r²SCAN predicts that Mg2Pd2Sr (space group I4/mmm) has a volume per atom of 22 Å³/atom.
As measured, GeNi (Pnma) has a volume of 13.40 Å³/atom (diffraction). r²SCAN gives GeNi (space group P63/mmc) a volume per atom of 14 Å³/atom.
r2SCAN+rVV10 gives Fr2NaNdBr6 (space group Fm-3m) a volume per atom of 37 Å³/atom.
r²SCAN gives NiPPu (space group P63/mmc) a volume per atom of 17 Å³/atom.